Calculated properties

| crystal | symmetry | system | method | remark | result | experimental value |
|---|---|---|---|---|---|---|
| Nb₂WTiO₈ | Pmmm | - | DFT-r2SCAN | doubtful: it includes the strain energy of another functional's geometry | heat of formation -2.59 eV atom⁻¹ | - |
| TaAl | P4/mmm | +1% uniaxial strain along [001] | DFT-PBEsol | - | unit cell dimension a 2.796 Å; unit cell dimension c 4.213 Å; ρ 10.49 g/cc; average nearest-neighbor distance ⟨d_NN⟩ 2.796 Å; shortest Ta–X distance (X in the first shell) 2.796 Å; longest center-to-vertex distance in the Ta coordination polyhedron 2.889 Å | - |
| AlGaHfMoO8 | Cm | +1.2% biaxial strain in the (010) plane | HSE06@PBE | - | theoretical lowest direct band-gap energy E_dir 3.792 eV | - |
| NiCu3 | R-3m | - | DFT-PBE | - | unit cell dimension a 2.534 Å; unit cell dimension c 24.97 Å; ρ 8.944 g/cc; average nearest-neighbor distance ⟨d_NN⟩ 2.523 Å | - |
| WSnTe₄ | P3m1 | at 4.5 GPa | rSCAN | doubtful: the result may have an error that comes from the set-up or the analysis | DOS near E_F (about ±0.2 eV) 0.528 states/eV per atom | - |
| Au₂FeVF₇ | Imma | - | PBE+U | - | max. atomic spin moment m_s 3.800 μ_B | - |
| BaSrTi2O6 | Cm | - | rSCAN | - | theoretical lowest direct band-gap energy E_dir 2.795 eV | BaSrTi2O6 (alloy, Pm-3m): smallest direct gap 3.96 eV (film, optical transmittance) |
| In₂TeSe | - | 2D sheet, -3% biaxial strain in its plane | DFT-PBEsol | - | strain energy 14.30 meV per atom; avg. in-plane σ_2D (tension > 0) -2.153 N/m | - |